Crystal & Symmetry & System & experiment & Functional & Remark & Result \\
\hline
CuAl3 & C2/c & - & - & r²SCAN+SOC & - & electronic density of states near the Fermi level (within about 0.2 eV) 0.332 states/eV per atom \\
Ag1 Bi3 Se6 & P-1 & - & - & PBEsol & - & lowest ω_opt(Γ) (< 0 if imaginary) 16.99 cm⁻¹ \\
Ga6 In1 P7 & R3m & -2% biaxial strain in the (0001) plane & - & HSE06 & - & mean atomic volume 20.5 Å^3/atom \\
BaSnO3 & R-3c & - & BaSnO3 (Pm-3m): refractive index 1.92 (single crystal, at 1800 nm, melt-grown); BaSnO3 (cubic perovskite, Pm-3m): electronic permittivity 4.3 (single crystal, 300 K, spectroscopic ellipsometry) & PBEsol & doubtful & one-third of the trace of the high-frequency dielectric tensor 4.978; directionally averaged long-wavelength refractive index 2.231 \\
Ru4 Si3 Zr1 & P4/mmm & - & - & TM & - & electronic density of states near the Fermi level (within about 0.2 eV) 0.192 states/eV per atom \\
C2 Si1 Zr1 & Pmn21 & - & - & PET-MAD-S 1.6 (machine-learned potential) & - & bulk elastic modulus 202 GPa \\
Ta3InC & Cmcm & - & - & PBEsol & - & lowest ω_opt(Γ) (< 0 if imaginary) 71.51 cm⁻¹ \\
Ga1 Ge1 Mn1 & P4/nmm & +2.25% shear strain between [110] and [001] & unstrained Ga1 Ge1 Mn1 (Cu2Sb type, P4/nmm): saturation moment per atom 0.553 μB & HSE12s & - & net spin moment 1.39 Bohr magnetons per atom \\